First-principles data

## ZrGeO4 (space group Cmmm, No. 65)
DFT-r2SCAN results
average volume per atom: 11 Å³/atom
experiment: ZrGeO4 (I41/a): volume 10.41 Å³/atom (diffraction)

## Mg2HfTiO6 (space group P4/mmm, No. 123)
DFT-PBEsol results
average volume per atom: 12 Å³/atom

## In6P3Sb2As (space group Cm, No. 8)
SevenNet-0 (machine-learned potential) results
average volume per atom: 30 Å³/atom

## Sc2InN3 (space group P-3m1)
DFT-PBE results
average volume per atom: 12 Å³/atom